Formula & Space group & System & experiment & Functional & Remark & Result \\
\hline
Ir4Al5 & P-1 & - & - & r²SCAN & - & computed band gap 0.00 eV \\
TiCu2Al & P4/mmm & - & TiCu2Al (Fm-3m): volume = 13.66 Å³/atom (diffraction) & r²SCAN & - & volume 13.6 Å³ per atom \\
BaScRhO6 & P-31c & -1% biaxial strain in the (0001) plane & - & HSE & - & net moment 0.22 μB per atom \\
hcp elemental iron & - & +2% uniaxial strain along [1-100] & unstrained Fe (α, bcc, Im-3m): density = 7.87 g/cm³ (298 K) & r²SCAN & - & lattice constant a 2.467 Å; lattice constant c 3.831 Å; density 9.301 g/cm³; mean distance to the nearest neighbour 2.380 Å; shortest distance from Fe to its first shell of neighbours 2.380 Å; longest distance from Fe to its first shell of neighbours 2.467 Å \\
Ge3 O8 Pb5 & I4mm, No. 107 & - & - & GGA-PBEsol & - & volume 17.1 Å³ per atom \\
C3 Hf2 & Cmcm, No. 63 & - & - & r²SCAN & - & energy of formation -0.22 eV per atom \\
xenon & P6₃/mmc, No. 194 & at 3 GPa & - & LDA & without LO-TO splitting & top optical phonon 94 cm⁻¹ \\
C14H4S12 & P-1 & -3% biaxial strain in the (001) plane & - & r²SCAN & doubtful & hole mass (harmonic mean over directions) 1.509 m_e \\
MgGeO3 & P4mm & - & MgGeO3 (R-3): highest zone-centre phonon = 719 cm⁻¹ (powder, 293 K, Raman spectroscopy) & MACE-MPA-0+D3(BJ) (machine-learned potential) & without LO-TO splitting & top optical phonon 729 cm⁻¹ \\
Ge1 Pb7 Sn8 & P4̄, No. 81 & -2.4% biaxial strain in the (110) plane & - & r²SCAN & - & volume 36.3 Å³ per atom \\
LaRu2Si & Cmcm & at 16 GPa & - & GGA-PBEsol & - & density of states within about 0.2 eV of the Fermi level 0.638 states/eV per atom \\
F6 Mn1 Tl1 & R3̄, No. 148 & - & - & PBEsol+SOC & - & net moment 0.40 μB per atom \\
Pd3NiSn2Sb6 & R-3 & +1% biaxial strain in the (10-10) plane & - & vdW-DF-C09 & - & density of states within about 0.4 eV of the Fermi level 0.433 states/eV per atom \\
CsKIn2F6 & R3 & +2.4% biaxial strain in the (10-10) plane & - & r²SCAN & - & energy relative to the unstrained cell 0.368 meV/atom; mean in-plane stress, positive in tension 0.708 GPa \\
Fe2Co3Ni4 & C2/m & - & - & GGA-PBEsol & - & mean distance from the Ni site to its 12 nearest neighbours 2.464 Å \\
Co2 Fe5 Ni1 & R3m, No. 160 & +3.6% biaxial strain in the (0001) plane & - & HSEsol & - & net moment 2.48 μB per atom \\
Cu3 Mo1 Ti4 & P4/mmm, No. 123 & -0.8% uniaxial strain along [100] & - & GGA-PBEsol & - & net moment 0.22 μB per atom \\
C2 Cr1 Mo3 N2 & P6̄m2, No. 187 & - & - & optB86b-vdW & - & reflectance at 589 nm 61.21 %; refractive index at 589 nm 3.665; extinction coefficient at 589 nm 4.004; refractive index at 193 nm 2.276; extinction coefficient at 193 nm 2.518 \\
CuFe4AlTe8 & P-42m & - & - & PET-OMat-S (machine-learned potential) & not the ground state; without LO-TO splitting & top optical phonon 275 cm⁻¹ \\
Be2 Cu1 Sc1 Te4 & C2, No. 5 & - & - & SevenNet-0+D3(BJ) (machine-learned potential) & doubtful: it relaxed to a cell whose proportions differ from the given one's by over 8% & energy relative to the I-42m order -10.74 meV/atom \\
As2 Ni1 Sr1 W1 & I4̄m2, No. 119 & - & - & r²SCAN & without LO-TO splitting & top optical phonon 267 cm⁻¹ \\
In3 Pd4 Sn3 & P3m1, No. 156 & - & - & GGA-PBEsol & - & computed band gap 0.00 eV \\
HfZr3S8 & C2/m & +5.4% shear strain between [010] and [100] & - & PET-OMat-S+D3(BJ) (machine-learned potential) & - & energy relative to the unstrained cell 3.543 meV/atom; shear stress 0.921 GPa \\
Cs4PtO4 & C2/m & +3% biaxial strain in the (001) plane, other dimensions held & - & GGA-PBEsol & - & density of states within about 0.2 eV of the Fermi level 1.342 states/eV per atom; energy relative to the unstrained cell 9.057 meV/atom; mean in-plane stress, positive in tension 1.939 GPa \\
NaPb2GaO4 & I-42m & - & - & GGA-PBEsol & - & density 6.866 g/cm³; mean distance to the nearest neighbour 2.075 Å; lattice constant a 5.489 Å; lattice constant c 9.169 Å; mean distance from the Pb site to its 4 nearest neighbours 2.388 Å \\
Ru3Pd3Al5Sn & Cmm2 & - & - & GGA-PBEsol & - & density of states within about 0.4 eV of the Fermi level 0.260 states/eV per atom \\
ordered Zr₀.₅Hf₀.₅O₂ & Pmmm, No. 47 & - & - & GGA-PBEsol & - & energy of formation -3.56 eV per atom \\
TiVSi & P4/nmm & - & - & GGA-PBEsol & doubtful: the cell is unstable against strain in DFT & elastic constant C11 187.7 GPa; elastic constant C12 216.2 GPa; elastic constant C13 91.25 GPa; elastic constant C33 369.4 GPa; elastic constant C44 99.92 GPa \\
Ta4MgC2As & P-6m2 & - & - & r²SCAN & - & density of states within about 0.2 eV of the Fermi level 0.349 states/eV per atom; shear modulus (Hill average) 109.4 GPa; Young's modulus (Hill average) 266.1 GPa; elastic constant C11 298.3 GPa; elastic constant C12 50.70 GPa; elastic constant C13 112.2 GPa \\
Mn3 N1 P1 & Cmcm, No. 63 & - & - & HSE & - & density of states within about 0.2 eV of the Fermi level 0.184 states/eV per atom; spin polarisation near the Fermi level 93.07 %; largest spin moment on one atom 4.184 μB \\
copper chromate & Cmcm, No. 63 & - & - & GGA-PBEsol & - & spin polarisation near the Fermi level -49.40 %; largest spin moment on one atom 0.574 μB \\
Ca2 Ce1 In9 & I4/mmm, No. 139 & - & - & SevenNet-l3i5 (machine-learned potential) & - & elastic constant C44 15.21 GPa; Poisson's ratio (Hill average) 0.349; longitudinal speed of sound in a polycrystal 2.866 km/s; transverse speed of sound in a polycrystal 1.381 km/s; elastic Debye temperature 155.4 K \\